Simulation summary

1. chalcopyrite AGSe: hybrid DFT (HSE06) calculated band gap E_g 1.42 eV [measured: band gap = 1.8 eV (powder, optical band gap)]
2. La3GeS2 [Immm], (001) surface, 12.5 Å film: hybrid DFT (HSE06) calculated band gap E_g 0.00 eV
3. HfNb3Ag4Ge8 [I4mm]: DFT (r2SCAN) calculated band gap E_g 0.00 eV
4. ordered Hf0.5Zr0.5Ag [Cmm2, no. 35]: hybrid DFT (HSE06) calculated band gap E_g 0.00 eV
5. RhPdBi4 intermetallic [P4/mmm, no. 123], (101)-oriented surface, 3.9 Å thin film: DFT (PBEsol) calculated band gap E_g 0.00 eV
6. Mg3Sn5O8 (magnesium tin oxide) [Cmm2, no. 35], ultrathin sheet, 1L: HLE17 calculated band gap E_g 3.06 eV
7. Y2SiSe [R-3m, no. 166]: r2SCAN+D3(BJ) calculated band gap E_g 0.00 eV
8. BeZnSe2 (beryllium zinc selenide), (010)-cut slab, slab thickness ca. 8 Å, Miller indices {110} in the underlying cubic lattice, Te substitution at the outermost Se positions: HSE12s calculated band gap E_g 2.03 eV